At the r²SCAN+SOC level, Ti$_2$HfC$_3$ (titanium hafnium carbide) (Immm) shows a calculated bandgap energy of 0.00 eV.

According to HSE06, VCu (P4/mmm) (on the lattice of VPt) has a calculated bandgap energy of 0.00 eV.

At the HSE06 level, cubic ZnO$_2$ shows a calculated bandgap energy of 4.39 eV. Experiment gives ZnO2 (Pa-3) a band gap of 4.6 eV (nanostructure, optical absorption).

At the HSE06 level, AcZn2PAs2N2 (Fmm2) shows a calculated bandgap energy of 0.47 eV.

According to DD-RSH-CAM, NaInAs$_2$O$_7$ (C2) has a calculated bandgap energy of 6.90 eV.

At the DD-RSH-CAM level, LiAlO$_2$ (lithium aluminum oxide) (I$\bar{4}$2d) (lattice parameters set to LiGaO$_2$ values) shows a calculated bandgap energy of 9.07 eV.

At the r²SCAN+SOC level, Sc$_4$Ti$_4$SiGe$_3$ (I4mm) shows a calculated bandgap energy of 0.00 eV.

At the r²SCAN0 level, Ga$_2$Al$_2$As$_3$P (Fmm2) shows a calculated bandgap energy of 2.82 eV.

At the evGW@r²SCAN level, CaMnSiCO6 (R3) shows a calculated bandgap energy of 6.13 eV.

According to LDA, Hf$_2$TaIrO$_8$ (hafnium tantalum iridium oxide) (Cmm2) has a calculated bandgap energy of 0.55 eV.

According to r²SCAN+D3(BJ)-ATM, CsVOBr2Cl2 (C2) has a calculated bandgap energy of 1.26 eV.

At the LC-ωPBE level, SnSb$_2$Te$_4$ (R$\bar{3}$m) (ε_[1$\bar{1}$00] = -1%, uniaxial) shows a calculated bandgap energy of 3.49 eV.

According to r²SCAN, sphalerite ZnTe (+1.6% uniaxial deformation along [111], cell otherwise fixed) has a calculated bandgap energy of 1.67 eV. When unstrained ZnTe (F-43m) is measured, the band gap is 2.26 eV.

At the HSE12 level, the Ca-Mg-Ag compound CaMg$_2$Ag$_3$ (P4/mmm) shows a calculated bandgap energy of 0.00 eV.

According to HSE06, IrCuMg4 (P4/mmm) (on the lattice of IrCuIn4) has a calculated bandgap energy of 0.00 eV.

At the r²SCANh level, BaCaTe$_2$ (barium calcium telluride) (R$\bar{3}$m) shows a calculated bandgap energy of 2.34 eV.